First-principles data

According to PET-OMAD-S (machine-learned potential), PbZnTe2 [I4/mcm] (remark: doubtful; without LO-TO splitting) has a highest optical phonon frequency at Γ of 98 cm⁻¹.

According to PBEsol, orthorhombic HfSi (hafnium monosilicide) [Cmmm, #65] (remark: without LO-TO splitting) has a highest optical phonon frequency at Γ of 319 cm⁻¹.

At the SevenNet-0 (machine-learned potential) level, In3Ga2P5 [R3m] (remark: without LO-TO splitting) shows a highest optical phonon frequency at Γ of 335 cm⁻¹.

At the PET-OMAD-S+D3(BJ) (machine-learned potential) level, trigonal HfZrS2Se2 [P-3m1, #164] (+2% biaxial strain in the (0001) plane, other dimensions held) (remark: without LO-TO splitting) shows a highest optical phonon frequency at Γ of 306 cm⁻¹.

At the PBEsol level, tetragonal InS (indium monosulfide) [I4/mcm, #140] (remark: without LO-TO splitting) shows a highest optical phonon frequency at Γ of 332 cm⁻¹. Measurements on InS (Pnnm) find a highest zone-centre phonon of 317.6 cm⁻¹ (single crystal, 300 K, Raman scattering).

According to PET-OMAD-S (machine-learned potential), half-Heusler YNiBi (-1.5% biaxial strain in the (001) plane) (remark: without LO-TO splitting) has a highest optical phonon frequency at Γ of 196 cm⁻¹.

At the LDA level, cubic Hf4CoIr3Sb4 [P-43m, #215] (remark: without LO-TO splitting) shows a highest optical phonon frequency at Γ of 237 cm⁻¹.

According to PET-MAD-S 1.6 (machine-learned potential), TaNb3VN5 [R3m] (remark: without LO-TO splitting) has a highest optical phonon frequency at Γ of 604 cm⁻¹.

At the r2SCAN level, a 2D sheet of TiSe2 (titanium diselenide) (-3% biaxial strain in its plane) (remark: without LO-TO splitting) shows a highest optical phonon frequency at Γ of 332 cm⁻¹.

At the PET-OMAD-S (machine-learned potential) level, TiRuAgAl [F-43m] (remark: without LO-TO splitting) shows a highest optical phonon frequency at Γ of 285 cm⁻¹.

According to PBEsol, cubic tungsten(VI) oxide (+1% biaxial strain in the (001) plane) (remark: without LO-TO splitting) has a highest optical phonon frequency at Γ of 559 cm⁻¹.

According to SevenNet-l3i5 (machine-learned potential), rhombohedral ZrTaCSi [R3m, #160] (remark: without LO-TO splitting) has a highest optical phonon frequency at Γ of 553 cm⁻¹.

According to MACE-MPA-0 (machine-learned potential), B2 ScRu [Pm-3m] (remark: without LO-TO splitting) has a highest optical phonon frequency at Γ of 165 cm⁻¹.

According to PBE, zinc-blende cadmium(II) oxide (remark: without LO-TO splitting) has a highest optical phonon frequency at Γ of 312 cm⁻¹. Experiment gives CdO (rocksalt, Fm-3m) a highest zone-centre phonon of 262 cm⁻¹ (infrared measurements).

At the PBE+D3(BJ) level, WSeTe [P63mc] (-0.75% biaxial strain in the (0001) plane) (remark: without LO-TO splitting) shows a highest optical phonon frequency at Γ of 282 cm⁻¹.

At the PET-OMat-S (machine-learned potential) level, monoclinic PbSn9 [C2, #5] (remark: without LO-TO splitting) shows a highest optical phonon frequency at Γ of 121 cm⁻¹.